1. FeNiSb4(110) slab (P2/m, monoclinic): r²SCAN surface formation energy 0.7 J m-2
2. YPd3Ga2 (P6/mmm): r²SCAN ΔHf -0.8 eV atom⁻¹
3. Ti4MoC4 (I4/m, tetragonal), H interstitial: r²SCAN binding energy for single-H insertion 0.76 eV, volume occupied by a single inserted H atom -0.2 Å^3, change in total cell magnetisation on addition of one hydrogen atom 0.00 μB
4. TiWNi6 (Pmm2, orthorhombic): r²SCAN computed bandgap energy 0.0 eV
5. Hf3TaAl2C2 (P3m1, trigonal): r²SCAN+rVV10 density 10.46 g cm⁻³, energy relative to competing phases 42 meV atom⁻¹, E_coh 7.15 eV atom⁻¹, total density of states (TDOS) at EF 0.31 per eV per atom
6. VCu63 (Fm-3m, cubic): r²SCAN magnetic moment 0.0 Bohr magnetons per atom
7. BaZnBi2 (I4/mmm, tetragonal): r²SCAN computed bandgap energy 0.0 eV; vs observed: band gap = 0 eV (a metal, no gap)
8. Mg4Au3Ge (P4/mmm, tetragonal): r²SCAN ΔHf -0.5 eV atom⁻¹
9. Mn5O8 (C2/m, monoclinic): a learned potential, on slabs that it relaxed and DFT didn't area-weighted surface energy of the Wulff shape (MLIP-relaxed slabs, no DFT relaxation) 1.16 J m-2, area fraction of the dominant facet family in the Wulff shape (MLIP-relaxed slabs, no DFT relaxation) 28 %, equilibrium morphology flatness from MLFF-optimised slabs without DFT re-optimisation 1.109, Wulff shape elongation (MLIP-relaxed slabs, no DFT relaxation) 1.13, sphericity Ψ of the Wulff construction from slabs optimized with a machine-learned interatomic potential and not with DFT 0.93
10. BaBr4 (P-1, triclinic): r²SCAN+rVV10 ΔHf -1.5 eV atom⁻¹
11. Fe2CoB2 (Cmmm, orthorhombic): r²SCAN ΔHf -0.2 eV atom⁻¹
12. Ti3CN2 (Immm, orthorhombic): r²SCAN Ead of H using r²SCAN 0.21 eV, OH adsorption energy (r2SCAN) -0.752 eV, r2SCAN adsorption energy of H relative to that of OH 0.96 eV
13. MoOF3 (Imm2), (100) surface: HSE06, as a correction to r²SCAN+rVV10 HSE06 ionization potential of the most stable surface 8.43 eV, E_vac − EC (HSE06) 5.59 eV
14. Sc2Mg3Ru (P4/mmm, tetragonal): r²SCAN ΔHf -0.3 eV atom⁻¹
15. titanium monosulfide (P-6m2, hexagonal): r²SCAN density 4.45 g cm⁻³, energy relative to competing phases -124 meV atom⁻¹, total density of states (TDOS) at EF 0.15 per eV per atom; vs observed: TiS (rhombohedral, high temperature form): density = 4.5 g/cm³
16. orthorhombic CaVO3: r²SCAN+U+rVV10 atomic volume 11 Å³ per atom